{"formula": "FeCoMnNi", "sg": "P4mm", "case": "fixed FeCoPtNi cell", "xc": "DFT (PBE)", "magnetic moment [μB per atom]": 2.21, "experimental value": "unstrained FeCoMnNi (fcc, Fm-3m): saturation moment per atom = 0.19 μB (as-cast, not at 0 K)"}
{"formula": "TlCuO", "sg": "Cmme", "xc": "DFT (PBEsol)", "remark": "doubtful", "cell length b [Å]": 8.536, "lattice parameter c [Å]": 3.883}
{"formula": "PbSi₃", "sg": "P3m1", "xc": "PET-MAD-S 1.6 (machine-learned potential)", "lowest q = 0 optical phonon frequency ν_opt (minus sign if imaginary) [cm⁻¹]": 69.10}
{"formula": "ThCr2Si2-type CeNi₂As₂", "xc": "DFT (PBEsol)", "remark": "doubtful", "density of states within about 0.2 eV of the Fermi energy [states/eV per atom]": 1.241, "spin polarization P close to the Fermi level [%]": 29.52, "maximum local spin moment [μB]": 0.225}
{"formula": "P₂OTe₂", "sg": "P4/nmm", "xc": "PBE+D3(BJ)", "remark": "doubtful", "density of states within about 0.2 eV of the Fermi energy [states/eV per atom]": 0.181}
{"formula": "rhombohedral GeSe", "sg": "R3m", "case": "+1% biaxial strain in the (0001) plane", "xc": "rSCAN", "remark": "doubtful: it relaxed to a cell whose proportions differ from the given one's by over 8%", "E_strained − E_unstrained [meV/atom]": 1.321, "average in-plane stress (tensile positive) [GPa]": 0.835}
{"formula": "Ru₄IrCu₃Al₆", "sg": "Amm2", "case": "biaxial ε∥ = +0.5%, (001) plane", "xc": "DFT (r2SCAN)", "maximum distance from Al to its first-shell neighbors [Å]": 3.208, "strain along the (001) plane normal [%]": -0.380}
{"formula": "Ca3CdO4", "sg": "Cmmm", "case": "-1% uniaxial strain along [100]", "xc": "DFT (PBEsol)", "a [Å]": 6.622, "cell length b [Å]": 9.536, "lattice parameter c [Å]": 3.383, "density ρ [g/cm3]": 4.611, "nearest-neighbor distance averaged over all atoms [Å]": 2.357, "shortest Ca–neighbor distance in the first coordination shell [Å]": 2.345}
{"formula": "Ga₃AlAs₃Sb", "sg": "Cm", "xc": "GFN1-xTB (tight binding)", "V/N [A^3/atom]": 24.6}
{"formula": "Ti₂Ni₂GeSi", "sg": "P2₁/m", "case": "biaxial ε∥ = +0.5%, (010) plane", "xc": "DFT (PBEsol)", "V/N [A^3/atom]": 13.2}
{"formula": "InLiO", "sg": "P4/mmm", "xc": "DFT (PBE)", "formation enthalpy [eV/atom]": -1.10}
{"formula": "KO3Cl phase II", "sg": "R3m", "xc": "DFT (LDA)", "formation enthalpy [eV/atom]": -1.00, "experimental value": "KO3Cl (P21/m): formation enthalpy = -397.7 kJ/mol (298.15 K, National Bureau of Standards evaluation of thermochemical measurements)"}